Calculated properties

Crystal	Space group	Case	Functional	Remark	Electron-phonon coupling constant λ	Mean free path of electrons at 300 K [nm]	lab value
N4TiW2Zr	Amm2, no. 38	same cell size and shape as TiNbW2N4	DFT-r2SCAN	doubtful	0.103	18.65	-
AlNTi2 MAX phase	-	sheared by +2.25% between the [0001] and [11-20] axes	DFT-r2SCAN	-	0.284	8.008	-
MgHfIr2	Fm-3m	-	DFT-PBEsol	doubtful	0.028	95.21	-
CuTe2	Pnnm	-	DFT-r2SCAN	-	0.545	4.907	CuTe2 (Pa-3): electron–phonon coupling constant = 0.5 (by McMillan's formula, from Tc and the Debye temperature)
Ba2MgO6Sb	Fm-3m, no. 225	-	DFT-r2SCAN	doubtful	0.141	4.951	-
TiW	Fd-3m, no. 227	-	DFT-r2SCAN	-	0.830	2.500	-
TiHfSi2	Pmc21	on the lattice of TiNbSi2	DFT-r2SCAN	-	0.126	18.20	-
B1 NZr	-	-	DFT-r2SCAN	-	0.839	4.785	electron–phonon coupling constant = 0.6266 (by McMillan's formula)
WRu	P-1	-	DFT-PBEsol	doubtful: it relaxed to a cell whose proportions differ from the given one's by over 8%	0.500	5.890	-
BaIn2	Imma, no. 74	-	DFT-r2SCAN	doubtful	0.180	14.72	-
AlCuMo3Nb3	Pmm2, no. 25	-	DFT-PBEsol	doubtful	1.300	1.197	-
AuHfZn2	F-43m, no. 216	-	DFT-PBEsol	-	0.595	4.862	-
InLi2Mg	Fm-3m, no. 225	-	DFT-PBEsol	-	0.378	13.02	-
Ta3VC2	Pm	on the lattice of Ta3NbC2	DFT-r2SCAN	-	0.221	10.64	-
BaCd2	Fd-3m, no. 227	same cell size and shape as BaIn2	DFT-r2SCAN	doubtful	1.544	1.398	-
CHfZr	Pmn21, no. 31	-	DFT-r2SCAN	-	0.385	4.817	-